Pb4AgNi (space group P4/mmm) / HSE (remark: without LO-TO splitting) / top optical phonon: 123 cm-1
Mg2Sb2O7 (space group C2/m) / GGA-PBEsol / transverse speed of sound in a polycrystal: 2.883 km/s / elastic Debye temperature: 401.3 K
B5PAsSb3 (space group R3m), -0.75% biaxial strain in the (10-10) plane / HSE (remark: without LO-TO splitting) / top optical phonon: 786 cm-1
NiAs2 (space group Pnnm), on the lattice of NiP2 / r²SCAN (remark: doubtful: two programs disagree under PBEsol) / resistivity times mean free path, ρλ (mean over directions): 18.10 10⁻¹⁶ Ω m²
Ag4Nb (space group I4/m) / HSE / elastic constant C33: 150.7 GPa / elastic constant C44: 41.51 GPa / Poisson's ratio (Hill average): 0.374 / longitudinal speed of sound in a polycrystal: 4.022 km/s / transverse speed of sound in a polycrystal: 1.802 km/s / elastic Debye temperature: 233.5 K
BF2 (space group P21/c), at 4 GPa / r²SCAN+D3(BJ) / lattice constant a: 4.426 Å / lattice constant b: 5.920 Å / lattice constant c: 6.172 Å / density: 2.510 g/cm³ / mean distance to the nearest neighbour: 1.320 Å / shortest distance from F to its first shell of neighbours: 1.317 Å; vs measured: BF2 (P21/c): a = 4.826 Å (single crystal, single-crystal X-ray diffraction, on the paper's own axes); BF2 (monoclinic, P21/c) at ambient pressure: density = 1.92 g/cm³ (calculated from unit cell)
ZnMg3SeTe3 (space group Cm) / MACE-MPA-0 (machine-learned potential) / shear modulus (Hill average): 15.31 GPa / Young's modulus (Hill average): 40.78 GPa / Poisson's ratio (Hill average): 0.332 / longitudinal speed of sound in a polycrystal: 3.917 km/s / transverse speed of sound in a polycrystal: 1.966 km/s / elastic Debye temperature: 208.0 K
VSiGe (space group P3212) / GGA-PBEsol / lowest optical phonon at the zone centre (negative if imaginary): 129.1 cm⁻¹
wolframite-type MgMoO4 (space group P2/c) / GGA-PBEsol (remark: without LO-TO splitting) / top optical phonon: 886 cm-1
LaH2I (space group R-3m) / HSE06+D3(BJ) (remark: without LO-TO splitting) / top optical phonon: 1098 cm-1
Fe2GeS4 (space group I-42m) / PET-OMat-S (machine-learned potential) / lowest optical phonon at the zone centre (negative if imaginary): 101.5 cm⁻¹
Li6H5F (space group C2/m) / DFT-LDA (remark: doubtful) / hole mass (harmonic mean over directions): 0.680 m_e
w-BN, +1% biaxial strain in the (11-20) plane / r²SCAN+D3(BJ) / energy relative to the unstrained cell: 3.623 meV/atom / mean in-plane stress, positive in tension: 10.30 GPa
Zn2SeS (space group Cm) / optB86b-vdW+U (remark: doubtful: it includes the strain energy of another functional's geometry) / energy of mixing from ZnS and ZnSe in the P63mc structure: 6.133 meV/atom
BaV2PdO8 (space group P-3), -2% biaxial strain in the (11-20) plane / GGA-PBEsol / energy relative to the unstrained cell: 3.471 meV/atom / mean in-plane stress, positive in tension: -2.027 GPa
ZnSiP2 (space group Pna21) / HISS / calculated band gap: 2.53 eV; vs measured: ZnSiP2 (chalcopyrite, I-42d): band gap = 2.05 eV (single crystal, 298 K, approximate value)
ZrAl3-type InPd3, +1% uniaxial strain along [001] / HSE (remark: without LO-TO splitting) / top optical phonon: 199 cm-1
TiVSiC3 (space group P3m1) / RPA@PBEsol (remark: doubtful: it includes the strain energy of another functional's geometry) / energy of formation: 0.01 eV/atom
CuPt-ordered Ga2AsP (space group R3m) / GGA-PBEsol (remark: without LO-TO splitting) / top optical phonon: 351 cm-1
EuB2 (space group I4/mmm) / r²SCAN (remark: not the ground state) / net moment: 2.25 μB/atom
In2Pt (space group Fm-3m), +2.25% uniaxial strain along [110] / r²SCAN / volume: 22.1 Å³/atom; vs measured: unstrained In2Pt (Fm-3m): volume = 21.48 Å³/atom (diffraction)
Pt2Fe (space group Immm) / GGA-PBEsol / calculated band gap: 0.00 eV
MoW2TaP4 (space group C2) / revTPSS (remark: doubtful: it includes the strain energy of another functional's geometry) / energy of formation: -0.62 eV/atom
Ca3InO (space group Pm-3m) / r²SCAN / density of states within about 0.2 eV of the Fermi level: 0.650 states/eV per atom / Drude plasma energy (mean over directions): 3.844 eV / resistivity times mean free path, ρλ (mean over directions): 15.61 10⁻¹⁶ Ω m²